First-principles data

Calculations on Ru2PtAgAl [I4mm] with SevenNet-l3i5 (machine-learned potential) yield a softest optical mode frequency at q = 0 (negative if unstable) of 67.39 cm-1. Calculations on SnHf₃O₈ [Amm2] (under biaxial strain of +2.4% in the (001) plane) with PET-MAD-S 1.6+D3(BJ) (machine-learned potential) yield a strain energy of 22.57 meV atom⁻¹ and a half-trace of the in-plane stress tensor (compression negative) of 13.02 GPa. With DFT-LDA, we obtain for spinel Ge₃N₄ an average volume per atom of 10 A^3/atom. Calculations on NbTaLi₂O₆ [I4mm] (under biaxial strain of -0.75% in the (001) plane) with HSE06@PBE yield a calculated minimum direct band gap of 4.046 eV. In the lab, AlAgO2 (R-3m) shows a highest zone-centre phonon of 711 cm⁻¹ (3-layer polytype, powder, Raman). Calculations on 3R-AlAgO₂ with GGA-PBE (remark: without LO-TO splitting) yield a maximum zone-center phonon frequency (no LO-TO splitting) of 670 cm-1. Calculations on InAl3P2As2 [P3m1] with GGA-PBEsol (remark: doubtful) yield a low-frequency dielectric constant of 12. With PET-OMAD-S (machine-learned potential), we obtain for Sn₄SSe₂Te [C2/m] a bulk modulus K of 50 GPa. Calculations on SnMgN₂ [I4̄2d] with GGA-PBEsol (remark: doubtful) yield a mean electronic dielectric constant ε∞ of 6.412 and a directionally averaged long-wavelength refractive index of 2.532. With rSCAN, we obtain for Ti₃SeS₂ [P6̄m2] (uniaxial [0001] strain of +1%) (remark: doubtful) a density of states N(E) averaged over approximately EF ± 0.2 eV of 0.182 states/eV per atom. Calculations on In₄PO₄Cl [C2/m] with SevenNet-l3i5 (machine-learned potential) yield a softest optical mode frequency at q = 0 (negative if unstable) of -58.24 cm-1. With r²SCAN, we obtain for GaNi₄La [P6̄m2] a density of states N(E) averaged over approximately EF ± 0.2 eV of 0.596 states/eV per atom. Calculations on body-centered cubic Nb (at 4 GPa) with GGA-PBE yield a density of states N(E) averaged over approximately EF ± 0.2 eV of 1.511 states/eV per atom and a ⟨vF⟩ of 5.632 10⁵ m/s. Calculations on NiFeO₂ [P2/m] with GGA-PBE yield a ΔHf of -0.8 eV/atom. With vdW-DF2, we obtain for WNbS₄ [P6̄m2] an average volume per atom of 21 A^3/atom. With DFT-LDA, we obtain for GeSb₂S₂Te₂ [R3m] (remark: doubtful: it includes the strain energy of another functional's geometry) a ΔHf of -0.1 eV/atom. With bond-order (force field), we obtain for hexagonal CdSe (under biaxial strain of -1.2% in the (0001) plane) (remark: without LO-TO splitting) a maximum zone-center phonon frequency (no LO-TO splitting) of 233 cm-1. As measured, InS (orthorhombic, Pnnm) has an electron mass of 0.4 m_e. Calculations on InS [P63mc] with PBE+D3(BJ) yield a CBM effective mass of 0.14 mₑ. Calculations on Ti₃WTe₈ [Imm2] (cell parameters taken from WMo₃Te₈) with rev-vdW-DF2 yield an avg. NN distance rNN of 2.744 Å and a ⟨d⟩ from the Ti site to its 6 NNs of 2.760 Å. Calculations on TiCe₃O₈ [P4/mmm] with GGA-PBE yield a harmonic mean of the directional hole effective masses of 1.083 mₑ. Calculations on HfTa3C4 [C2/m] with RPBE (remark: doubtful: it includes the strain energy of another functional's geometry) yield a ΔHf of -0.8 eV/atom. Calculations on SnZrTe₄ [P3̄m1] (under biaxial strain of +1% in the (0001) plane) with r2SCAN+D3(BJ) yield a length of lattice vector a of 4.092 Å, a lattice parameter c of 13.32 Å, a crystal density of 6.194 g/cc, an avg. NN distance rNN of 2.932 Å, a minimum first-shell distance around Sn of 2.940 Å and a longest Sn bond length in the first coordination shell of 2.940 Å. Calculations on Pb2ZrTiO6 [P4mm] with MACE-MPA-0 (machine-learned potential) yield an average volume per atom of 14 A^3/atom. Calculations on L21 Co₂MoSi with vdW-DF-cx yield a net magnetization of 0.4 μB per atom. Calculations on Al₃InB₂N₆ [P3m1] with rev-vdW-DF2 yield an average volume per atom of 10 A^3/atom. With r²SCAN, we obtain for Cs₃Cl₂Br [P6̄m2] (remark: doubtful) a harmonic mean of the directional hole effective masses of 4.485 mₑ. Experimentally, Pr2O3 (P321) has a volume of 15.40 Å³/atom (diffraction). With MACE-MPA-0 (machine-learned potential), we obtain for Pr₂O₃ [P3̄m1] an average volume per atom of 16 A^3/atom. Calculations on In4Se3S [P3m1] with DFT-LDA (remark: doubtful: the gap is so narrow that the bands may be inverted) yield a CBM effective mass of 0.05 mₑ. With PBE0@PBE, we obtain for a sheet of CdSn5O6 (on the lattice of MgSn5O6) a calculated energy band gap of 3.1 eV. With GGA-PBEsol, we obtain for MnLiO₂ [Fddd] (under biaxial strain of -1.5% in the (001) plane) a calculated minimum direct band gap of 0.914 eV. Calculations on La₂BeSb₂Te [P6̄m2] (at 3 GPa) with rev-vdW-DF2 (remark: doubtful: the gap is so narrow that the bands may be inverted) yield a harmonic mean of the directional hole effective masses of 0.409 mₑ. Calculations on TiSiO₄ [Cmmm] with PW91 yield an average volume per atom of 9 A^3/atom. With MACE-MPA-0 (machine-learned potential), we obtain for Al₂GaScO₆ [R3] a ΔHf of -3.0 eV/atom.